Compound	Space group	Case	Functional	Conduction band minimum below the vacuum level [eV]	experimental value
As2 S6 Ti1 Tl2	P-3	(10-10) face, 17.2 Å film	PBE	4.3	-
rock-salt PbTe	Fm-3m	(001) surface, 12.9 Å film	HSE06	3.3	PbTe (Fm-3m): electron affinity = 4.6 eV
rock salt CaSe	Fm-3m	(0 0 1) face, 14.7 Å film	PBE	2.6	CaSe (Fm-3m): electron affinity = 2.32 eV (temperature dependence of conductivity and thermionic emission)
C	Fd-3m	(1 1 0) face, 8.8 Å film, hydrogen-capped	HSE06	0.9	-
beta-GaSe	P6₃/mmc	2D sheet, 1 layer	PBE0@PBE	3.1	GaSe (phase not stated): electron affinity = 3.35 eV
AlSb	F-43m	(110) surface, 15.4 Å film	HSE06@PBE	4.0	electron affinity = 3.6 eV ((110) face, photoelectric threshold minus the band gap)
MoSSe	-	P substituting for S in a sheet, 8.33% P	HSE06@PBE	5.3	-
Ga5PAs2Sb2	Imm2	(100) surface, 8.3 Å film	BLYP	3.5	-
O6 Sr2 Ti1 Zr1	I4/m	(1 0 0) face, 8.5 Å film	PBE	3.1	-
Ba1 Na1 P1	P-62m	(10-10) face, 13.6 Å film	r2SCAN+D3(BJ)-ATM	1.5	-
LiZnP	-	(110) film, about 8 Å thick, with Ag for the outermost Li	HSE06@PBE	3.7	-
wurtzite AlN	P6₃mc	(10-10) face, 8.1 Å film	PBEsol	3.2	AlN (P63mc): electron affinity = 1.9 eV
α-SnO	-	2D sheet, 2 layers	LDA	4.0	SnO (P4/nmm): electron affinity = 3.8 eV (printed film about 4 nm thick, UPS)
β-PbO	-	2D sheet, 2 layers	HSE03	2.1	-
rutile HfO₂	P4₂/mnm	(1 0 0) face, 12.1 Å film	HSE06@PBE	3.2	HfO2 (phase not stated): electron affinity = 2.5 eV
LaYO3	-	(010) film, about 8 Å thick (on the ordered crystal's own axes), with Lu for the outermost La	HSE06@PBE	1.7	-
brizziite (NaSbO₃)	-	(11-20) face, 10.7 Å film	r²SCAN	4.6	-
Ge1 O4 Si1	Cmmm	(0 1 0) face, 12.2 Å film	LDA	5.9	-
SrNi2As2	I4/mmm	(101) surface, 3.9 Å film	rVV10	4.6	-
B1 N1	-	2D sheet	rVV10	1.4	-
Al1 B2 N3	I-4m2	(1 0 0) face, 8.1 Å film	PBEsol	3.9	-
In1 Sb1	-	thin film exposing the (110) face, about 9 Å thick, with Bi for the outermost Sb	HSE06@PBE	3.4	-
Al4 As1 P3	R3m	(11-20) face, 9.8 Å film	PBE+D3(BJ)	4.6	-
Au1 Rb1	Pm-3m	(1 1 0) face, 8.9 Å film	HSE06@PBE	2.7	-
Hg1 P4	P2₁/c	(0 1 0) face, 13.0 Å film	PBE0@PBE	3.8	-
Cu1 I1	P3m1	2D sheet, 4 layers	HSE06	2.6	Cu1 I1 (F-43m): electron affinity = 3 eV
Ga3PAs2	I-4m2	(100) surface, 5.9 Å film	PBEsol	4.9	-
SiGe	Pmma	(100) surface, 7.9 Å film, hydrogen-capped	PBE	3.3	-
SiS2	-	(110) film, about 14 Å thick, with Te for the outermost S	PBEsol	4.2	-
Bi1 Cd1 Cl1 O2	P2₁/m	2D sheet, 2 layers	PBE+D3(BJ)	4.0	-
cubic CdS	F-43m	(1 1 0) face, 6.2 Å film	HSE06	3.7	CdS (P63mc): electron affinity = 4.5 eV
wurtzite AlAs	P63mc	(11-20) surface, 8.0 Å film	PBE+D3(BJ)-ATM	3.8	AlAs (F-43m): electron affinity = 3.5 eV (300 K)